Calculated properties

CuGe$_{2}$ (space group I4/mcm), started as I4/mcm
functional: PET-OMat-S (machine-learned potential)
formation energy per atom: 0.13 eV per atom

Cu2ZnSnS4 (space group I-42m)
functional: PBE+D3
remark: doubtful: so small a gap may close between the k-points
theoretical E$_{gap}$: 0.05 eV

Fe$_{2}$Li$_{4}$O$_{5}$ (space group C2/c)
functional: PBE+U
average volume per atom: 14.0 Å3/atom

ZnMgO$_{2}$ (space group R-3m), +2% biaxial strain in the (0001) plane, other dimensions held
functional: PET-OMat-S (machine-learned potential)
E$_{strained}$ − E$_{unstrained}$: 8.958 meV per atom
mean biaxial stress (tension positive): 6.984 GPa

MnIn$_{6}$Si$_{2}$O$_{9}$ (space group Fm-3m)
functional: PBE+U
formation energy per atom: -1.94 eV per atom

A15 niobium-three-tin (space group Pm-3n)
functional: WC
density of electronic states g(E) within roughly 0.2 eV on either side of the Fermi level: 1.450 states/eV per atom

defect chalcopyrite Al$_{2}$HgTe$_{4}$
functional: HSE06@PBE
theoretical direct band gap: 1.857 eV

MnAuCs$_{2}$Cl$_{6}$ (space group P-3m1), at 6 GPa
functional: RPBE
density of electronic states g(E) within roughly 0.2 eV on either side of the Fermi level: 0.334 states/eV per atom
spin polarization around the Fermi energy: 83.07 %
maximum local spin moment: 4.021 μB

Cd$_{8}$S$_{3}$Se$_{5}$ (space group P2/m)
functional: PET-OMAD-S (machine-learned potential)
softest optical mode frequency at q = 0 (negative if unstable): 29.95 1/cm

Ir$_{3}$Ta (space group Pm-3m), on the lattice of FeIr3
functional: DFT-PBE
density of electronic states g(E) within roughly 0.2 eV on either side of the Fermi level: 0.326 states/eV per atom
mean Fermi speed: 6.613 10⁵ m/s
arithmetic mean of the Voigt and Reuss shear moduli: 267.3 GPa
VRH-averaged elastic modulus E: 671.6 GPa
c$_{11}$: 716.6 GPa
c$_{12}$: 330.3 GPa

GeBiSbTe4 (space group I-4m2, tetragonal)
functional: PET-MAD-S 1.6 (machine-learned potential)
formation energy per atom: -0.02 eV per atom

LiNbO3 (space group C2/m)
functional: DFT-PBEsol
average volume per atom: 12.0 Å3/atom
experiment: LiNbO3 (R3c): volume = 10.62 Å³/atom (293 K, diffraction)

Cd7ZnS4Te4 (space group R3m), +3% uniaxial strain along [0001]
functional: DFT-PBE
average volume per atom: 29.9 Å3/atom

NiCoRu$_{2}$Si$_{8}$ (space group C2/m), -1% biaxial strain in the (001) plane
functional: MACE-MPA-0 (machine-learned potential)
average volume per atom: 14.0 Å3/atom

GaIn$_{3}$Te$_{2}$S$_{2}$ (space group P3m1), +0.75% biaxial strain in the (0001) plane
functional: DFT-r2SCAN
reciprocal of the direction-averaged inverse hole effective mass: 0.307 m0

La2Ag3Ni3Al4 (space group Amm2)
functional: MACE-MPA-0 (machine-learned potential)
average volume per atom: 18.3 Å3/atom